First-principles data

formula	symmetry	case	measured	functional	remark	result
Ti6Ga2As	P-62m	-	-	PET-OMAD-S (machine-learned potential)	-	atomic volume 16.0 Å3/atom
wurtzite-derived Mg2PN3	-	biaxial ε∥ = +2%, (100) plane	unstrained Mg2PN3 (Cmc21): band gap 5.0 eV (powder, diffuse reflectance)	mBJ	-	theoretical Eg 5.04 eV
LaSnSbO6	P312	-	-	DFT (PBEsol)	-	Voigt–Reuss–Hill shear modulus 55.06 GPa; VRH-averaged elastic modulus E 145.5 GPa; elastic constant C11 247.1 GPa; elastic constant C12 125.7 GPa; elastic constant C13 92.67 GPa
Pb2MgSnTe4	No. 160	biaxial ε∥ = +1%, (11-20) plane	-	HSE06 hybrid DFT	-	theoretical Eg 0.71 eV
ScZnRhO4	No. 74	-	-	GW (G0W0@PBE)	-	theoretical minimum direct band gap 1.842 eV
ordered InSe0.5S0.5	No. 160	with the lattice vectors of Y2SeS	-	HSE06 hybrid DFT	-	electronic density of states near the Fermi level (within about 0.2 eV) 0.068 states/eV per atom
Co3Si	P63/mmc	+2% biaxial strain in the (10-10) plane	-	PET-MAD-S 1.6 (machine-learned potential)	-	strain energy 11.58 meV per atom; average in-plane stress (σxx + σyy)/2 (tensile > 0) 8.938 GPa
Ba2AgCuTe2F2	No. 115	-	-	SevenNet-l3i5 (machine-learned potential)	without LO-TO splitting	ω_max(Γ) 228 cm^-1
BaSrIrGa	No. 160	-	-	DFT (PBEsol)	-	min. optical phonon freq. at Γ (imag. as negative) 56.91 cm^-1
GaNbO4 (gallium niobate)	No. 109	-	-	PET-MAD-S 1.6 (machine-learned potential)	without LO-TO splitting	ω_max(Γ) 835 cm^-1
Ti2ZrC	C2/m	-	-	r2SCAN meta-GGA	-	formation energy per atom -0.54 eV/atom
GeTl2Se2O8	No. 166	-	-	r2SCAN meta-GGA	-	hole conductivity effective mass (directional harmonic mean) 2.260 m₀
Cs2RbTlF4	No. 10	-	-	PET-MAD-S 1.6+D3(BJ) (machine-learned potential)	-	min. optical phonon freq. at Γ (imag. as negative) -38.61 cm^-1
Ti3GeN2	No. 194	-	-	DFT (PBEsol)	-	room-temperature resistivity 36.7 micro-ohm cm
BiSbSe2Te	No. 8	-	BiSbSe2Te (tetradymite solid solution, R-3m): band gap 0.3 eV (77 K, scanning tunneling spectroscopy)	HISS	-	theoretical Eg 0.70 eV
RbLaO2	No. 194	with the lattice vectors of KLaO2	-	r2SCAN meta-GGA	-	average nearest-neighbor distance ⟨dNN⟩ 2.557 angstrom; Rb-site bond length averaged over the 6 nearest neighbours 2.905 angstrom